Simulation summary

r²SCAN+D3(BJ) run on NbTeI3 in P2/c, monoclinic finished: hole mass (harmonic mean over directions) = 1.129 m_e
MACE-MPA-0 (machine-learned potential) run on PaCl4(001) surface in I4_1/amd, tetragonal, 7.5 Å thick film finished: surface energy = 0.1 J/m²
PET-OMat-S+D3(BJ) (machine-learned potential) run on KHgC2N2I in Cmcm, orthorhombic, neutral I vacancy, 28-site supercell, all Δμ = 0 relative to the elemental phases finished: formation energy = 1.5 eV
optB88-vdW run on Pb8S7Se in Cmmm, P substituting for S (site 2 of 3), 1 in 14 (remark: doubtful: it includes the strain energy of another functional's geometry) finished: substitution energy = 2.1 eV
LDA run on NbRh2Al(110) surface in P4/mmm, tetragonal, 8.1 Å thick film finished: density of states within about 0.2 eV of the Fermi level = 0.833 states/eV per atom
SevenNet-0 (machine-learned potential) run on BaIrPtS5O in P1, triclinic finished: formation energy = -0.7 eV per atom
r2SCAN run on AlBN2 in P-4m2, neutral N vacancy (next to 2 Al and 2 B), 32-atom cell finished: mean outward shift of the defect site's first shell of neighbours = -0.028 Å, largest shift of a host atom = 0.159 Å
HSE06+D3 run on 4H-SnS2, Se substituting for Sn, dopant: Se, 12.5% finished: calculated widest gap near the Fermi level = 1.753 eV, calculated gap between filled and empty levels = 1.753 eV [observed: undoped SnS2 (4-layer polytype, P63mc): band gap = 2.22 eV (optical absorption)]